PdIn (Pm-3m) (-1.5% uniaxial strain along [001]) was studied in PBEsol, where its near-Fermi-level density of states (DOS, window half-width ≈ 0.2 eV) equals 0.351 states/eV per atom, its average electron speed at the Fermi level equals 10.36 10⁵ m/s, its strain energy equals 0.591 meV atom⁻¹ and its uniaxial tensile stress (negative in compression) equals -0.670 GPa.
Within PET-OMat-S (machine-learned potential), MgGaB2C2 (Pmm2, No. 25) is found to have a bulk modulus B0 of 109 GPa.
Within PBE, Mg2Cd2HgSe5 (P3m1) (+1.5% biaxial strain in the (11-20) plane) is found to have a mean atomic volume of 29.3 Å^3/atom.
Pt2Si (I4/mmm) (-1% biaxial strain in the (001) plane) was studied in r²SCAN, where its mean atomic volume equals 15.3 Å^3/atom. Experiment gives unstrained Pt2Si (I4/mmm) a volume of 15.49 Å³/atom (diffraction).
Within PW91, W2MoO9 (Cmmm, No. 65) (+2.25% shear strain between [100] and [010]) is found to have a strain energy of 6.097 meV atom⁻¹ and a tangential stress of 6.157 GPa.
Within PBE, FeAl2O4 spinel (-2% uniaxial strain along [110]) is found to have a maximum local spin moment of 3.477 Bohr magnetons, a strain energy of 2.557 meV atom⁻¹ and a uniaxial tensile stress (negative in compression) of -4.275 GPa.
Bi4PO4I (C2/m, No. 12) was studied in MACE-MPA-0 (machine-learned potential), where its mean atomic volume equals 21.4 Å^3/atom.
YAlO3 (R-3, No. 148) was studied in HSE06@PBE, where its calculated lowest direct bandgap equals 6.808 eV.
Within LDA (VWN), Ce2ZrO6 (I4/mmm) is found to have a calculated energy gap of 1.92 eV.
SrBaZr2O6 (Amm2) was studied in rigid-ion Morse (force field) (remark: doubtful; without LO-TO splitting), where its ω_max(Γ) equals 871 cm^-1.
HfZr2TiO8 (Cmmm) (-1% biaxial strain in the (001) plane) was studied in PBE, where its longest Zr bond length in the first coordination shell equals 2.105 Å and its lattice strain perpendicular to the (001) planes equals 0.656 %.
SrPbTi2O6 (P4/mmm, No. 123) (+2.4% biaxial strain in the (001) plane) was studied in r²SCAN, where its me* equals 0.71 m0.